Calculated properties

## CsCl-type ruthenium monosilicide
GGA-PBEsol results
V/N: 12 Å^3/atom

## PtRbCsGe (space group No. 11)
r²SCAN+rVV10 results
V/N: 37 Å^3/atom

## Zn2Pt3La (space group No. 191)
r²SCAN results
V/N: 18 Å^3/atom

## Na3BaAcO4 (space group P1)
r²SCAN results
V/N: 18 Å^3/atom

## Pb2OF2 (space group P42/nmc)
r²SCAN results
V/N: 19 Å^3/atom
experiment: volume = 19.02 Å³/atom (diffraction)

## Ga2CuTlO4 (space group No. 5)
HSE06+D3 results
V/N: 14 Å^3/atom

## ZrAcN2 (space group No. 129)
r²SCAN results
V/N: 17 Å^3/atom

## Mg3BN3 (space group P4/mmm)
r²SCAN results
V/N: 11 Å^3/atom
experiment: Mg3BN3 (P63/mmc): volume = 12.46 Å³/atom (diffraction)

## YRbO2 (space group No. 166)
r²SCAN results
V/N: 17 Å^3/atom

## Mg2ThSm (space group No. 225)
r²SCAN results
V/N: 28 Å^3/atom

## rocksalt zinc sulfide
r²SCAN results
V/N: 16 Å^3/atom
experiment: ZnS (P63mc): volume = 19.81 Å³/atom (diffraction)

## BiZnO2Cl (space group P4mm)
r²SCAN+D4 results
V/N: 18 Å^3/atom

## Sn2EuSb2 (space group No. 164)
r²SCAN+rVV10 results
V/N: 33 Å^3/atom

## InNi6SbH2 (space group No. 225), spin-paired calculation
r²SCAN results
V/N: 10 Å^3/atom

## CuNiY (space group No. 44)
r²SCAN results
V/N: 17 Å^3/atom

## indium antimonate (InSbO4) (space group No. 109)
r²SCAN results
V/N: 12 Å^3/atom

## Cu4RhMg (space group No. 65)
GGA-PBE results
V/N: 13 Å^3/atom

## BiLaOS2 (space group No. 129)
r²SCAN+rVV10 results
V/N: 23 Å^3/atom

## TlIr2P2 (space group No. 139)
r²SCAN+rVV10 results
V/N: 20 Å^3/atom

## PbAsF9 (space group No. 15)
optB86b-vdW results
V/N: 14 Å^3/atom

## TlAs4O6I (space group P6/mmm)
r²SCAN+rVV10 results
V/N: 18 Å^3/atom

## PtCa2 (space group No. 189)
r²SCAN results
V/N: 26 Å^3/atom

## germanium diiodide (GeI2) (space group No. 148)
r²SCAN+D4 results
V/N: 37 Å^3/atom
experiment: GeI2 (P-6m2): volume = 32.94 Å³/atom (diffraction)

## molybdenum sesquisulfide (Mo2S3) (space group No. 11)
r²SCAN results
V/N: 17 Å^3/atom
experiment: volume = 16.48 Å³/atom (diffraction)

## MgH2F4 (space group No. 43)
r²SCAN results
V/N: 10 Å^3/atom

## tricalcium silicate (Ca3SiO5) (space group No. 130)
r²SCAN results
V/N: 13 Å^3/atom
experiment: Ca3SiO5 (Cm): volume = 13.36 Å³/atom (diffraction)

## CsRh2BiSb (space group I4mm)
GGA-PBE results
V/N: 29 Å^3/atom

## dicalcium germanide (Ca2Ge) (space group No. 225)
r²SCAN results
V/N: 31 Å^3/atom
experiment: Ca2Ge (P63mc): volume = 31.39 Å³/atom (diffraction)

## ScLaSe3 (space group No. 62)
r²SCAN results
V/N: 26 Å^3/atom

## Sc6AuNa7O14 (space group No. 2)
r²SCAN results
V/N: 12 Å^3/atom

## HfY2Te5 (space group No. 12)
r²SCAN+rVV10 results
V/N: 34 Å^3/atom

## magnesium tellurite (MgTeO3) (space group No. 148)
HSE06+D3 results
V/N: 14 Å^3/atom